Calculated properties

When BiInCu6 in Pmm2 is calculated with DFT-PBE, the lattice parameter a is 4.263 angstrom, the lattice constant b is 5.677 angstrom, the unit-cell parameter c is 5.141 angstrom, the density ρ is 9.411 g cm⁻³, the mean nearest-neighbour (NN) spacing is 2.615 angstrom and the shortest In–neighbor distance in the first coordination shell is 2.780 angstrom.
We ran DFT-PBEsol on ordered Na0.5Li0.5Te in P6_3/mmc (-0.75% biaxial strain parallel to (0001)) and found that its lattice parameter a is 4.739 angstrom, its unit-cell parameter c is 11.13 angstrom, its density ρ is 4.376 g cm⁻³, its mean nearest-neighbour (NN) spacing is 2.983 angstrom, its shortest Li–neighbor distance in the first coordination shell is 3.044 angstrom and its distance from lithium to the furthest atom in its first coordination sphere is 3.044 angstrom.
When Al2VTi3C2 in P3m1 (+1% biaxial strain parallel to (0001)) is calculated with DFT (r2SCAN), the lattice parameter a is 3.038 angstrom, the unit-cell parameter c is 13.51 angstrom, the density ρ is 4.192 g cm⁻³, the mean nearest-neighbour (NN) spacing is 2.269 angstrom, the shortest Al–neighbor distance in the first coordination shell is 2.760 angstrom and the distance from aluminum to the furthest atom in its first coordination sphere is 3.038 angstrom.
When Be2LiSiGe in P4/nmm (-0.5% biaxial strain parallel to (001)) is calculated with DFT-PBE, the lattice parameter a is 3.736 angstrom, the unit-cell parameter c is 10.15 angstrom, the density ρ is 2.948 g cm⁻³, the mean nearest-neighbour (NN) spacing is 2.377 angstrom, the shortest Be–neighbor distance in the first coordination shell is 2.196 angstrom and the distance from beryllium to the furthest atom in its first coordination sphere is 2.392 angstrom.
We ran DFT-PBE on WGeSi in Cmmm (+2.4% biaxial strain parallel to (001)) and found that its lattice parameter a is 4.766 angstrom, its lattice constant b is 8.269 angstrom, its unit-cell parameter c is 4.611 angstrom, its density ρ is 10.40 g cm⁻³, its mean nearest-neighbour (NN) spacing is 2.664 angstrom and its shortest Si–neighbor distance in the first coordination shell is 2.639 angstrom.
When YGa4InN6 in P3m1 (-1.5% biaxial strain parallel to (0001)) is calculated with DFT-PBEsol, the lattice parameter a is 3.275 angstrom, the unit-cell parameter c is 16.50 angstrom, the density ρ is 6.141 g cm⁻³, the mean nearest-neighbour (NN) spacing is 1.974 angstrom, the shortest Ga–neighbor distance in the first coordination shell is 1.922 angstrom and the distance from gallium to the furthest atom in its first coordination sphere is 1.994 angstrom.
When Al2GaSb3 in Imm2 (+1% strain applied along the [010] axis) is calculated with DFT-PBE, the lattice parameter a is 4.407 angstrom, the lattice constant b is 13.34 angstrom, the unit-cell parameter c is 6.191 angstrom, the density ρ is 4.461 g cm⁻³, the mean nearest-neighbour (NN) spacing is 2.697 angstrom and the shortest Ga–neighbor distance in the first coordination shell is 2.695 angstrom.
When BiPt5Eu in R-3 is calculated with PBE+U, the lattice parameter a is 5.493 angstrom and the unit-cell parameter c is 31.76 angstrom.
We ran DFT-PBEsol on MnCdCaO4 in I4mm and found that its lattice parameter a is 3.654 angstrom, its unit-cell parameter c is 11.82 angstrom, its density ρ is 5.708 g cm⁻³ and its mean nearest-neighbour (NN) spacing is 1.972 angstrom.
When Ni3CoAg4O8 in C2/m is calculated with PBE+U, the lattice parameter a is 10.42 angstrom, the lattice constant b is 6.535 angstrom, the unit-cell parameter c is 6.303 angstrom and the β (conventional cell) is 125.0 degrees.
We ran DFT-PBE on WTa2CN2 in Pm (+1.2% biaxial strain parallel to (010)) and found that its lattice parameter a is 5.249 angstrom, its lattice constant b is 2.883 angstrom, its unit-cell parameter c is 5.315 angstrom, its density ρ is 13.89 g cm⁻³, its mean nearest-neighbour (NN) spacing is 2.102 angstrom and its shortest N–neighbor distance in the first coordination shell is 2.058 angstrom.
Experiment gives W2Fe21C6 (Fm-3m) a = 10.54 Å (Cr23C6 type). When W2Fe21C6 in Fm-3m is calculated with DFT-PBE, the lattice parameter a is 10.47 angstrom.
Experiment gives Li3PO4 (Pnma) a = 10.53, b = 6.12, c = 4.93 Å (diffraction, on the paper's own axes) and a density of 2.45 g/cm³ (orthorhombic (S1_2)). We ran DFT-PBE on Li3PO4 in Pnma and found that its lattice parameter a is 10.56 angstrom, its lattice constant b is 6.148 angstrom, its unit-cell parameter c is 4.980 angstrom, its density ρ is 2.378 g cm⁻³ and its mean nearest-neighbour (NN) spacing is 1.702 angstrom.
Measurements on unstrained Cr4GaCuS8 (A-site-ordered spinel (breathing pyrochlore), F-43m) find a = 9.92 Å (300 K, synchrotron powder XRD). We ran DFT-PBE on Cr4GaCuS8 in F-43m (+1% strain applied along the [111] axis) and found that its lattice parameter a is 9.989 angstrom, its density ρ is 3.983 g cm⁻³, its mean nearest-neighbour (NN) spacing is 2.337 angstrom, its shortest Cr–neighbor distance in the first coordination shell is 2.372 angstrom and its distance from chromium to the furthest atom in its first coordination sphere is 2.446 angstrom.
In the lab, SnO (Cmc21) shows a = 5, b = 5.72, c = 11.12 Å (diffraction, on the paper's own axes). In the lab, SnO (tetragonal, P4/nmm) at ambient pressure shows a density of 6.446 g/cm³. We ran rev-vdW-DF2 on SnO in Cmc2_1 (2 GPa) and found that its lattice parameter a is 4.613 angstrom, its lattice constant b is 4.968 angstrom, its unit-cell parameter c is 11.72 angstrom, its density ρ is 6.665 g cm⁻³, its mean nearest-neighbour (NN) spacing is 2.156 angstrom and its shortest O–neighbor distance in the first coordination shell is 2.156 angstrom.
In experiments on PbMg2 (Fm-3m) at ambient pressure, a = 6.836 Å (300 K). In experiments on PbMg2 (antifluorite, Fm-3m) at ambient pressure, the density is 5.1 g/cm³. We ran DFT (r2SCAN) on antifluorite PbMg2 (1.5 GPa) and found that its lattice parameter a is 6.746 angstrom, its density ρ is 5.534 g cm⁻³, its mean nearest-neighbour (NN) spacing is 2.921 angstrom, its shortest Pb–neighbor distance in the first coordination shell is 2.921 angstrom, its distance from lead to the furthest atom in its first coordination sphere is 2.921 angstrom and its ΔV/V0 is -3.229 %.
When YSi2TaO8 in I-4m2 is calculated with DFT-PBE, the lattice parameter a is 6.727 angstrom, the unit-cell parameter c is 5.987 angstrom, the density ρ is 5.565 g cm⁻³ and the mean nearest-neighbour (NN) spacing is 1.732 angstrom.
We ran DFT (r2SCAN) on NbZrSr2O6 in P4/mmm (8 GPa) and found that its lattice parameter a is 4.037 angstrom, its unit-cell parameter c is 8.088 angstrom, its density ρ is 5.737 g cm⁻³, its mean nearest-neighbour (NN) spacing is 2.174 angstrom, its shortest O–neighbor distance in the first coordination shell is 1.983 angstrom and its distance from oxygen to the furthest atom in its first coordination sphere is 2.061 angstrom.
We ran DFT-PBEsol on ordered Hf0.5Zr0.5O2 in Pc (+0.5% biaxial strain parallel to (001)) and found that its lattice parameter a is 5.073 angstrom, its lattice constant b is 5.052 angstrom, its unit-cell parameter c is 5.212 angstrom, its density ρ is 8.297 g cm⁻³, its mean nearest-neighbour (NN) spacing is 2.065 angstrom and its shortest O–neighbor distance in the first coordination shell is 2.036 angstrom.
When AuFeV2 in P4/mmm (8 GPa) is calculated with DFT-PBEsol, the lattice parameter a is 3.092 angstrom, the unit-cell parameter c is 5.390 angstrom, the density ρ is 11.43 g cm⁻³, the mean nearest-neighbour (NN) spacing is 2.416 angstrom, the shortest Fe–neighbor distance in the first coordination shell is 2.460 angstrom and the distance from iron to the furthest atom in its first coordination sphere is 2.695 angstrom.
We ran DFT-PBE on AlGa2ScN4 in P3m1 and found that its lattice parameter a is 3.266 angstrom, its unit-cell parameter c is 10.56 angstrom, its density ρ is 4.553 g cm⁻³, its mean nearest-neighbour (NN) spacing is 1.964 angstrom, its shortest N–neighbor distance in the first coordination shell is 1.890 angstrom and its distance from nitrogen to the furthest atom in its first coordination sphere is 2.149 angstrom.
Measurements on LuTaO4 (M'-type fergusonite, P2/a, P2/c) find a = 5.237, b = 5.424, c = 5.058 Å (ceramic, P2/a setting, powder XRD, on the paper's own axes). Measurements on LuTaO4 (phase not stated) at ambient pressure find a density of 9.75 g/cm³. We ran DFT-PBE on M'-LuTaO4 in P2/c (at 5 GPa) and found that its lattice parameter a is 5.069 angstrom, its lattice constant b is 5.389 angstrom, its unit-cell parameter c is 5.250 angstrom, its density ρ is 9.781 g cm⁻³ and its mean nearest-neighbour (NN) spacing is 1.976 angstrom.
We ran DFT-PBE on ZnHgCdS3 in P3m1 (+2% biaxial strain parallel to (0001)) and found that its lattice parameter a is 4.170 angstrom, its unit-cell parameter c is 9.943 angstrom, its density ρ is 5.263 g cm⁻³, its mean nearest-neighbour (NN) spacing is 2.482 angstrom, its shortest Zn–neighbor distance in the first coordination shell is 2.347 angstrom and its distance from zinc to the furthest atom in its first coordination sphere is 2.492 angstrom.
We ran DFT-PBE on Ni8PtFe2Mn in P4mm and found that its lattice parameter a is 3.615 angstrom, its unit-cell parameter c is 10.74 angstrom, its density ρ is 9.836 g cm⁻³ and its mean nearest-neighbour (NN) spacing is 2.517 angstrom.